Computed values

compound, method, cell volume per atom [A^3/atom], lab value
β-NaFeO2-type ZnGeN2, HSE06 hybrid DFT, 11.4, volume 11.40 Å³/atom (diffraction)